bcc lithium
functional: DFT (PBE)
volume: 20.3 Å³ per atom
expt.: volume 21.63 Å³/atom (293 K, diffraction)

AlSb (aluminum antimonide) (No. 216)
functional: r2SCAN+D3(BJ)
volume: 29.1 Å³ per atom
expt.: volume 28.86 Å³/atom (diffraction)

ordered W$_{0.75}$Mo$_{0.25}$Se$_{2}$ (No. 25), -1% biaxial strain in the (010) plane
functional: PBE+D3(BJ)
volume: 19.5 Å³ per atom

Co2NiSi6 (I4/mmm)
functional: MACE-MPA-0 (machine-learned potential)
volume: 13.1 Å³ per atom

LiInO$_{2}$ (lithium indium oxide) (No. 187)
functional: r2SCAN meta-GGA
volume: 12.3 Å³ per atom

CuZn$_{3}$ (No. 194)
functional: SevenNet-0 (machine-learned potential)
volume: 13.8 Å³ per atom

ordered Mg$_{0.5}$Cd$_{0.5}$Te (No. 160)
functional: DFT (PBEsol)
volume: 33.6 Å³ per atom

ordered Sn$_{0.375}$Si$_{0.625}$ (No. 215)
functional: GFN1-xTB (tight binding)
volume: 25.6 Å³ per atom

ordered Al$_{0.5}$Ga$_{0.5}$P (No. 115), -1.5% uniaxial strain along [110]
functional: DFT (PBE)
volume: 20.8 Å³ per atom

cubic perovskite strontium titanate
functional: DFT (PBEsol)
volume: 11.8 Å³ per atom
expt.: volume 11.91 Å³/atom (diffraction)

Pb$_{2}$ZrTiO$_{6}$ (PZT 50/50) (No. 99), -2% uniaxial strain along [110]
functional: SCAN
volume: 13.5 Å³ per atom

Cd4SeTe3 (C2/m)
functional: DFT (PBEsol)
volume: 25.7 Å³ per atom

PtNiGeSi (No. 6), +2% biaxial strain in the (100) plane
functional: DFT (PBEsol)
volume: 14.3 Å³ per atom

tetragonal zirconia, -2.4% biaxial strain in the (001) plane
functional: DFT (PBE)
volume: 11.2 Å³ per atom
expt.: unstrained ZrO2 (P42/nmc): volume 11.16 Å³/atom (diffraction)

pyrite-type palladium disulfide (No. 205)
functional: DFT (PBEsol)
volume: 16.7 Å³ per atom
expt.: PdS2 (Pbca): volume 18.99 Å³/atom (diffraction)

Co$_{3}$NiCu$_{4}$ (No. 5), +1% biaxial strain in the (100) plane
functional: EAM (force field)
volume: 11.6 Å³ per atom

MoAg (Cmmm), +1.2% uniaxial strain along [100]
functional: DFT (PBEsol)
volume: 15.7 Å³ per atom

ordered Ge$_{0.5}$Si$_{0.5}$O$_{2}$ (No. 3), -1.5% uniaxial strain along [001]
functional: rigid-ion Morse (force field)
remark: doubtful: the cell may not be fully relaxed
volume: 14.2 Å³ per atom

PtGe3Se3Te (P4/mmm)
functional: MACE-MPA-0 (machine-learned potential)
volume: 22.3 Å³ per atom

WMoSe$_{2}$Te$_{2}$ (No. 156), -2.4% uniaxial strain along [1-100]
functional: MACE-MPA-0+D3(BJ) (machine-learned potential)
volume: 22.2 Å³ per atom

CaBrCl (calcium bromide chloride) (No. 10), -2.4% biaxial strain in the (001) plane
functional: DFT (PBEsol)
volume: 29.4 Å³ per atom

Ag2Bi (P6/mmm)
functional: PBE+D3(BJ)
volume: 21.9 Å³ per atom

TlSe-type In$_{0.5}$Ga$_{0.5}$Se, +1.5% biaxial strain in the (110) plane
functional: PET-OMat-S (machine-learned potential)
volume: 27.3 Å³ per atom

Ba$_{2}$BiTaO$_{6}$ (No. 25)
functional: DFT (PBE)
volume: 18.3 Å³ per atom

CoTeO$_{4}$ (No. 14)
functional: PBE+U
volume: 11.6 Å³ per atom

HfZr2TiSi4 (Pm), -2% biaxial strain in the (001) plane
functional: r2SCAN meta-GGA
volume: 16.3 Å³ per atom

LiOsO3 (R-3c), +0.75% biaxial strain in the (0001) plane
functional: LAK
volume: 10.2 Å³ per atom

RuCuAl4 (P4/mmm)
functional: DFT (PBEsol)
volume: 16.4 Å³ per atom

TiReGe (No. 189)
functional: r2SCAN meta-GGA
volume: 15.0 Å³ per atom

LiAlSn$_{2}$P$_{4}$ (No. 82), at 1.5 GPa
functional: DFT (PBE)
volume: 22.9 Å³ per atom

CuO (cupric oxide) (No. 131)
functional: DFT (PBEsol)
volume: 10.8 Å³ per atom
expt.: CuO (C2/c): volume 9.85 Å³/atom (diffraction)

KLaZr$_{2}$O$_{6}$ (No. 121), at 3 GPa
functional: DFT-LDA
volume: 13.1 Å³ per atom